Simulation summary

- GaScBN<sub>3</sub> (P3m1): DFT-PBE hole mass (harmonic mean over directions) 0.654 m_e
- GaPO4 (I-4): HSE06@PBE computed band gap 6.55 eV [observed: GaPO4 (P3121): band gap = 7.1 eV]
- In3GaTe2S2 (P3m1), -0.75% biaxial strain in the (0001) plane: PET-MAD-S 1.6+D3(BJ) (machine-learned potential) energy relative to the unstrained cell 0.886 meV/atom, mean in-plane stress, positive in tension -0.650 GPa
- zinc-blende AlN, (111) plane strained biaxially by +1%: vdW-DF-C09 energy relative to the unstrained cell 3.059 meV/atom, mean in-plane stress, positive in tension 4.536 GPa
- AlB2P2Sb (P3m1): DFT-r2SCAN electron effective mass 0.34 m_e
- InAl<sub>2</sub>Bi<sub>3</sub> (I-4m2): DFT-PBEsol density 6.498 g/cm³, mean distance to the nearest neighbour 2.781 Å, lattice constant a 4.586 Å, lattice constant c 19.33 Å, mean distance from the Bi site to its 4 nearest neighbours 2.804 Å
- TaS<sub>2</sub>, free-standing 2D crystal: DFT-PBEsol (remark: without LO-TO splitting) highest zone-center phonon 376 cm-1
- FeBiCl (Pmn2<sub>1</sub>): DFT (LDA) magnetic moment 0.89 μB/atom
- KLaTi<sub>2</sub>O<sub>6</sub> (Amm2), (001) plane strained biaxially by +1%: RPBE volume 13.0 Å³/atom
- hexagonal WO<sub>3</sub> (P6/mmm): DFT-PBEsol volume 14.9 Å³/atom [observed: volume = 14.99 Å³/atom (diffraction)]
- CoFe (P3m1): DFT-PBEsol lattice constant a 2.468 Å, lattice constant c 12.21 Å, density 8.878 g/cm³, mean distance to the nearest neighbour 2.456 Å [observed: CoFe (wairauite, Pm-3m): density = 8.23 g/cm³ (calculated from X-ray cell)]
- cubic PdS<sub>2</sub>: rVV10 density 5.203 g/cm³, mean distance to the nearest neighbour 2.229 Å, lattice constant a 6.016 Å, mean distance from the S site to its 4 nearest neighbours 2.433 Å [observed: PdS2 (orthorhombic, Pbca): density = 4.71 g/cm³]